Q: What does vdW-DF-cx give for orthorhombic AlGa2N3 in C2221, orthorhombic?
A: The calculated band gap is 2.63 eV.
In experiments on AlGa2N3 (alloy, P63mc), the band gap is 4.09 eV (film, photoluminescence peak).

Task: estimate the r2SCAN+SOC result for tetragonal Ga5PtRu4 in P4/mmm, tetragonal.
Answer: volume 13.7 Å³ per atom

Q: What does optB88-vdW give for tetragonal IrNi8 in I4/mmm, tetragonal?
A: The calculated band gap is 0.00 eV.

Q: What does DFT (PBEsol) give for TaNb3C4 in P21/m (at 3 GPa)?
A: The volume is 10.9 Å³ per atom.